crystal	symmetry	case	lab value	method	remark	volume [Å3/atom]
IrNi3Si4	Pm, no. 6	-	-	SevenNet-l3i5 (machine-learned potential)	-	12.9
MnCl2 (manganese(II) chloride)	C2/m, no. 12	under biaxial strain of +2.4% in the (001) plane	-	DFT (LDA)	-	20.9
LuAl5	P6/mmm, no. 191	-	-	MACE-MPA-0 (machine-learned potential)	-	18.9
NaMn3O6F	R-3, no. 148	-	-	PBE+U	-	10.7
In2AlAs3	Pm, no. 6	uniaxially strained by +1.2% along [100]	-	DFT-PBEsol	-	26.4
Sb2Se2Te	R-3m, no. 166	-	Sb2Se2Te (R3m): volume 28.79 Å³/atom (diffraction)	rev-vdW-DF2	-	28.8
HfTi3O8	P-4m2, no. 115	under biaxial strain of +1% in the (100) plane	-	GFN1-xTB (tight binding)	-	10.8
GaGeSbTe4	I-4m2, no. 119	-	-	DFT-PBE	-	30.7
MgAu4S6	R-3m, no. 166	-	-	DFT (LDA)	-	24.2
Al2Ta3C5	C2/m, no. 12	-	-	DFT-r2SCAN	-	10.6
SnTe2 (tin ditelluride)	P-3m1, no. 164	-	-	DFT (LDA)	-	29.7
BaAgAs	P6_3/mmc, no. 194	uniaxially strained by -1.5% along [0001]	unstrained BaAgAs (P63/mmc): volume 27.32 Å³/atom (diffraction)	SevenNet-l3i5+D3(BJ) (machine-learned potential)	-	27.1
MgS (magnesium sulfide)	P6_3mc, no. 186	under biaxial strain of +2.4% in the (0001) plane	unstrained MgS (Fm-3m): volume 17.61 Å³/atom (diffraction)	PBE+D3	-	23.6
Zn3In2O6	R3m, no. 160	-	-	SevenNet-l3i5 (machine-learned potential)	-	13.3
SnSi3O8	C2/m, no. 12	-	-	DFT-PBEsol	-	8.8
shandite Ni3Sn2S2	-	under biaxial strain of +1% in the (11-20) plane	unstrained Ni3Sn2S2 (R-3m): volume 16.19 Å³/atom (diffraction)	PET-MAD-S 1.6 (machine-learned potential)	-	16.6
palmierite-type strontium orthovanadate	-	uniaxially strained by -1.2% along [0001]	unstrained Sr3V2O8 (R-3m): volume 14.10 Å³/atom (diffraction)	vdW-DF	-	15.0
In2GaPAs2	Cm, no. 8	under biaxial strain of -2% in the (001) plane	-	DFT-PBEsol	-	24.7
AuAg2In3	Amm2, no. 38	uniaxially strained by -2% along [100]	-	DFT (LDA)	-	19.4
BaSrTa2O6	P4/mmm	-1.6% uniaxial strain along [100]	-	PET-MAD-S 1.6 (machine-learned potential)	-	13.2
alpha-Bi2SeO5	Aem2, no. 39	under biaxial strain of -4.5% in the (100) plane	unstrained Bi2SeO5 (Aem2): volume 15.91 Å³/atom (293 K, diffraction)	PET-OMat-S+D3(BJ) (machine-learned potential)	-	15.3
Sr4ZrTi3O12	Pmmm, no. 47	-	-	PET-MAD-S 1.6 (machine-learned potential)	-	12.5
Ga2AlP2As	P3m1	-2% uniaxial strain along [1-100]	-	GFN1-xTB (tight binding)	-	22.1
Hf3ZrS8	Pmm2, no. 25	-	-	SevenNet-l3i5 (machine-learned potential)	-	20.8
GeSb2SeTe3	Imm2, no. 44	under 1 GPa pressure	-	PET-OMat-S (machine-learned potential)	-	31.1
Sn3SiS8	Pmmm	-	-	SevenNet-0 (machine-learned potential)	doubtful: it relaxed to a cell whose proportions differ from the given one's by over 8%	24.1
GeSi15	Amm2, no. 38	-	-	DFT-r2SCAN	-	20.3
Y2TaNbO8	Immm, no. 71	under 10 GPa pressure	-	PET-OMat-S (machine-learned potential)	-	12.9
Sc2BN3	Immm, no. 71	-	-	DFT-PBEsol	-	9.5
CoAgAl2	P4/mmm, no. 123	magnetic ordering: ferromagnetic	-	DFT (LDA)	-	13.2
Sn2GeSeTe2	P3m1	-	-	DFT (LDA)	-	27.4
SiGe	Imm2, no. 44	-	-	DFT-PBE	-	21.9